DFT results

Within r²SCANh, Ag8Cd4Si4TeS15 [Cm] is found to have an average volume per atom of 22.7 Å³ per atom.
luzonite-type InGa3P4 [P-43m] was studied in r²SCAN+rVV10, where its average volume per atom equals 21.4 Å³ per atom.
Within DFT (r2SCAN), triclinic CrTe₈Se₇O₃₂ [P1] is found to have an average volume per atom of 15.7 Å³ per atom.
Within DFT (r2SCAN), monoclinic NdCoC₂ [Cc] is found to have an average volume per atom of 12.9 Å³ per atom.
tetragonal YCd₂Sn [P4/mmm] was studied in DFT (r2SCAN), where its average volume per atom equals 23.8 Å³ per atom.
rhombohedral Cr₁₅Ta₁₆PoO₈₈ [R3m] was studied in r²SCAN+rVV10, where its average volume per atom equals 14.2 Å³ per atom.
Experiment gives InTaO4 (P2/c) a volume of 11.98 Å³/atom (diffraction). Within B3LYP, wolframite indium tantalate is found to have an average volume per atom of 12.4 Å³ per atom.
Within DFT (r2SCAN), Sr2Pd3As3 [Cmcm] is found to have an average volume per atom of 21.6 Å³ per atom.
Within DFT (r2SCAN), tetragonal K₃IrO₄ [I4/mmm] is found to have an average volume per atom of 17.6 Å³ per atom.
When Cd4GeS6 (Cc) is measured, the volume is 23.06 Å³/atom (293 K, diffraction). monoclinic Cd₄GeS₆ (cadmium thiogermanate) [Cc] was studied in DFT (r2SCAN), where its average volume per atom equals 23.8 Å³ per atom.
Within DFT (r2SCAN), monoclinic Pt₄AlSi₃ [Pm] is found to have an average volume per atom of 15.1 Å³ per atom.
Within DFT (r2SCAN), MnCo2Ga8 [Cmmm] is found to have an average volume per atom of 16.2 Å³ per atom.
As measured, In2O3 (R-3c) has a volume of 12.61 Å³/atom (diffraction). corundum-type In2O3 [R-3c] was studied in DFT (r2SCAN), where its average volume per atom equals 12.8 Å³ per atom.
trigonal CoGa₃₅N₃₆ [P3m1] was studied in r²SCANh, where its average volume per atom equals 11.3 Å³ per atom.
Within r²SCAN+rVV10, rhombohedral Pd₃S₈ [R3̄] is found to have an average volume per atom of 18.0 Å³ per atom.
Ruddlesden–Popper NaSmTiO₄ [P4/nmm] was studied in DFT (r2SCAN), where its average volume per atom equals 12.7 Å³ per atom.
In the lab, CsDyZnSe3 (Cmcm) shows a volume of 29.59 Å³/atom (153 K, diffraction). Within r²SCAN+rVV10, CsDyZnSe3 [Cmcm] is found to have an average volume per atom of 29.6 Å³ per atom.
Within r²SCAN+U, perovskite thulium orthochromite is found to have an average volume per atom of 10.6 Å³ per atom.
Within DFT (r2SCAN), CdIn2SnN4 [I-42m] is found to have an average volume per atom of 15.6 Å³ per atom.
When Cu2ZnSnS4 (I-4) is measured, the volume is 20.02 Å³/atom (293 K, diffraction). stannite copper zinc tin sulfide was studied in DFT (r2SCAN), where its average volume per atom equals 19.8 Å³ per atom.
Within DFT (r2SCAN), Mn28Ni [I-43m] is found to have an average volume per atom of 14.0 Å³ per atom.
In experiments on Nd4O4Se3 (Amm2), the volume is 19.66 Å³/atom (293 K, diffraction). Within r²SCAN+rVV10, Nd4O4Se3 [Amm2] is found to have an average volume per atom of 19.8 Å³ per atom.
Within DFT (r2SCAN), hexagonal YMn₆Ge₆ [P6/mmm] is found to have an average volume per atom of 14.6 Å³ per atom.
Experimentally, Dy2CoSi2 (C2/m) has a volume of 18.75 Å³/atom (diffraction). Dy2CoSi2 [C2/m] was studied in DFT (r2SCAN), where its average volume per atom equals 18.7 Å³ per atom.